HSE06@PBE predicts that trigonal Mo2Se3Te (P3m1, #156) (under biaxial strain of -2.25% in the (0001) plane, other dimensions fixed) has a calculated minimum vertical band gap of 1.629 eV. Experiment gives Mo2Se3Te (alloy, P63/mmc) an optical gap of 1.42 eV (1 layer, photoluminescence peak). HSE06@PBE gives an atomically thin sheet of Ge2PBr (uniaxial ε = -2.4% along the shortest lattice translation) a calculated minimum vertical band gap of 1.966 eV. DFT-PBEsol gives hexagonal Sc2LuAlO6 (P-6m2, #187) (+3% strain along [0001], no Poisson relaxation) a calculated minimum vertical band gap of 3.426 eV. HSEsol predicts that rhombohedral InAlO3 (R32, #155) (in the InGaO3 lattice) has a calculated minimum vertical band gap of 3.564 eV. DFT-PBEsol gives trigonal K2PtC2 (P-3m1, #164) (ε_biax = +1.5% in the (11-20) plane) a calculated minimum vertical band gap of 1.008 eV. B3LYP gives CdI2-type HfS2 a calculated minimum vertical band gap of 3.144 eV. GW (G₀W₀@PBE) predicts that monoclinic SnSSe (P2_1/m, #11) (ε_biax = +1.6% in the (100) plane) has a calculated minimum vertical band gap of 1.397 eV. GW (G₀W₀@PBEsol) predicts that cubic K2SeBr6 (Fm-3m, #225) has a calculated minimum vertical band gap of 3.238 eV. PW91 gives galena (PbS) (+2.4% strain along [001], no Poisson relaxation) a calculated minimum vertical band gap of 0.494 eV. Experimentally, unstrained PbS (rocksalt, Fm-3m) has a smallest direct gap of 0.41 eV (300 K, direct). HSE06@PBE gives tetragonal Al2AsPO8 (I-4, #82) (ε_biax = +1.2% in the (001) plane) a calculated minimum vertical band gap of 6.638 eV. DFT-PBEsol gives rhombohedral MgZnHfSnO6 (R3, #146) (+2.4% strain along [0001], no Poisson relaxation) a calculated minimum vertical band gap of 3.030 eV. DFT-r2SCAN predicts that rhombohedral Sc4GaN5 (R-3m, #166) (in the Sc4InN5 lattice) has a calculated minimum vertical band gap of 1.767 eV. GW (G₀W₀@PBE) gives monoclinic HfZrS4 (P2/m, #10) (under biaxial strain of +2% in the (100) plane, other dimensions fixed) a calculated minimum vertical band gap of 1.858 eV. DFT-PBE predicts that SnSi3O8 (P2/m) has a calculated minimum vertical band gap of 2.756 eV. PBE0@PBE gives a sheet of BO2N (-0.5% uniaxial strain in its plane, at right angles to a shortest lattice vector) a calculated minimum vertical band gap of 3.166 eV. MS2 predicts that 2H-AlN (under biaxial strain of +1% in the (10-10) plane, other dimensions fixed) has a calculated minimum vertical band gap of 4.255 eV. When unstrained AlN (adamantine, P63mc) is measured, the band gap is 6.2 eV (300 K). HSE06@PBE gives monoclinic TaNbO5 (Pm, #6) (at 8 gigapascals) a calculated minimum vertical band gap of 5.180 eV. DFT-PBEsol gives wurtzite MgTe (at 1.5 gigapascals) a calculated minimum vertical band gap of 2.311 eV. Measurements on MgTe (β, wurtzite, P63mc) at ambient pressure find a band gap of 3.49 eV (direct). DFT-HSE06 gives rhombohedral PbSiCSe (R3m, #160) (at 2 gigapascals) a calculated minimum vertical band gap of 1.489 eV. GW (G₀W₀@PBE) predicts that tetragonal HfTiO4 (I-4m2, #119) has a calculated minimum vertical band gap of 4.147 eV. GW (G₀W₀@PBEsol) gives rhombohedral InGaAl2Se6 (R3, #146) (under uniaxial strain of +1% in the [11-20] direction) (remark: doubtful: the step to a band edge, which was taken from another method's bands, may not hold here) a calculated minimum vertical band gap of 0.950 eV. HSE06@PBE predicts that monoclinic CdZn3Te4 (Cm, #8) (at 12 gigapascals) has a calculated minimum vertical band gap of 1.859 eV. DFT-PBEsol gives tetragonal ZnCdTe2 (P-4m2, #115) (ε_biax = +2.4% in the (001) plane) a calculated minimum vertical band gap of 0.954 eV. HSE06@PBE predicts that Ga2SbBr (Cm) has a calculated minimum vertical band gap of 1.018 eV.